{"compound": "xenon", "space_group": "Im-3m", "system": "at 0.5 GPa", "method": "HSE06+D3", "calculated band gap Eg [eV]": 7.40, "measured": "Xe (solid) at ambient pressure: band gap 9.3 eV (at normal density)"}
{"compound": "Cd3Zn5S4Se4", "space_group": "P3m1", "system": "at 6 GPa", "method": "DD-PBE0", "calculated band gap Eg [eV]": 2.04}
{"compound": "CsTmO2", "space_group": "R-3m", "system": "constrained to the RbTmO2 lattice", "method": "HSE06", "calculated band gap Eg [eV]": 0.00}
{"compound": "K2NiF4-type calcium orthogermanate", "system": "ε_biax = -0.75% in the (100) plane", "method": "WC", "calculated band gap Eg [eV]": 3.37}
{"compound": "Mn4FeRu3Ni4Al4", "space_group": "P-43m", "system": "constrained to the Mn4FeRu3Ni4Ga4 lattice", "method": "HSE06", "calculated band gap Eg [eV]": 0.00}
{"compound": "A15 Ti3Ir", "space_group": "Pm-3n", "system": "uniaxially strained by +2% along [001], zero transverse strain", "method": "PBEsol", "calculated band gap Eg [eV]": 0.00, "measured": "unstrained Ti3Ir (Pm-3n): band gap 0 eV (a metal, no gap)"}
{"compound": "Y4InTe2S", "space_group": "I4/mmm", "method": "PBEsol", "calculated band gap Eg [eV]": 0.00}
{"compound": "LuScRh2Te2", "space_group": "P-4m2", "method": "HSE06", "calculated band gap Eg [eV]": 0.53}
{"compound": "Sr2Au2InGa5", "space_group": "C2", "system": "constrained to the Sr2Zn2InGa5 lattice", "method": "r²SCAN+SOC", "calculated band gap Eg [eV]": 0.00}
{"compound": "Al5As3Se3", "space_group": "Pmm2", "system": "at 1.5 GPa", "method": "HSE06", "calculated band gap Eg [eV]": 2.04}
{"compound": "Al4NP2As", "space_group": "P3m1", "system": "at 7.5 GPa", "method": "HSE06", "calculated band gap Eg [eV]": 0.82}
{"compound": "LiNbPt2", "space_group": "P4/mmm", "method": "TM", "calculated band gap Eg [eV]": 0.00}
{"compound": "IrNiSi", "space_group": "P4/nmm", "system": "at 3 GPa", "method": "r2SCAN", "calculated band gap Eg [eV]": 0.00}
{"compound": "Mg4SnSe5", "space_group": "R-3m", "system": "+3.38% shear strain between [0001] and [11-20]", "method": "r2SCAN", "calculated band gap Eg [eV]": 1.20}
{"compound": "RbKPb2Sb2", "space_group": "P3m1", "method": "LDA+SOC", "calculated band gap Eg [eV]": 0.00}
{"compound": "Ag3SbTe4", "space_group": "C2/m", "method": "WC", "calculated band gap Eg [eV]": 0.00}
{"compound": "BaLiBi", "space_group": "P6_3/mmc", "system": "+3.6% [0001]/[1-100] shear strain", "method": "LDA", "calculated band gap Eg [eV]": 0.60}
{"compound": "Ga4SbN3", "space_group": "P6_3mc", "method": "LDA", "calculated band gap Eg [eV]": 0.00}
{"compound": "ZrTeS2", "space_group": "Pm", "system": "biaxially strained by +3% in the (001) plane, cell otherwise fixed", "method": "LDA", "calculated band gap Eg [eV]": 0.21}
{"compound": "SnGe5", "space_group": "Cm", "system": "at 2 GPa", "method": "PBEsol", "calculated band gap Eg [eV]": 0.00}
{"compound": "BaSrYNbO6", "space_group": "I-4", "method": "DD-PBE0", "calculated band gap Eg [eV]": 5.20}
{"compound": "KIn3P2Te2", "space_group": "P-4m2", "method": "HSE06", "calculated band gap Eg [eV]": 1.13}
{"compound": "HfZr2Pt4Ge4", "space_group": "Immm", "system": "at 4 GPa", "method": "PBEsol", "calculated band gap Eg [eV]": 0.00}
{"compound": "PbGe3O8", "space_group": "C2/m", "system": "-0.8% uniaxial strain along [010]", "method": "BLYP", "calculated band gap Eg [eV]": 0.25}